DFT results

r²SCAN gives O$_{4}$TaZr (P2$_{1}$/c, monoclinic) a states at the Fermi level per eV per atom of its element (Zr 4d) of 0.92, a states at the Fermi level per eV per atom of its element (Ta 5d) of 1.57 and a states at the Fermi level per eV per atom of its element (O 2p) of 0.084. HSE06 predicts that Ag$_{3}$AsS$_{3}$ (C2/c, monoclinic) has a theoretical least direct gap of 2.69 eV and a theoretical band gap with spin-orbit coupling of 2.61 eV. In the lab, Ag3AsS3 (R3c) shows a smallest direct gap of 2.17 eV (optical absorption) and a band gap of 2.0 eV (approximate). r²SCAN gives Ge$_{3}$Ni$_{12}$Ta (P4/mmm, tetragonal) a nearest neighbours (Ni–Ge) of 2.47 Å, a nearest neighbours (Ni–Ni) of 2.50 Å and a nearest neighbours (Ta–Ni) of 2.52 Å. r²SCAN gives IrRh$_{3}$Zn$_{2}$ (P4/mmm, tetragonal) a reflectance (450 nm) of 67 %, a reflectance (550 nm) of 68 %, a reflectance (633 nm) of 69 % and a reflectance (650 nm) of 68 %.